Computed values

DFT (PBE) predicts that EuGe2 (P6/mmm) (+3% biaxial strain in the (0001) plane) has a magnetic moment per atom of 2.35 μ_B/atom.
Experimentally, unstrained Ni (Fm-3m) has a saturation moment per atom of 0.6 μB (bulk). DFT (PBE) gives fcc Ni (-1.5% biaxial strain in the (001) plane) a magnetic moment per atom of 0.65 μ_B/atom.
Experimentally, PtFe (P4/mmm) has a saturation moment per atom of 1.7 μB (magnetization). PBE+SOC predicts that cubic PtFe (Pm-3m, no. 221) (remark: not the ground state) has a magnetic moment per atom of 1.70 μ_B/atom.
DFT (PBEsol) predicts that hexagonal Co6TiSiGe5 (P6mm, no. 183) has a magnetic moment per atom of 0.02 μ_B/atom.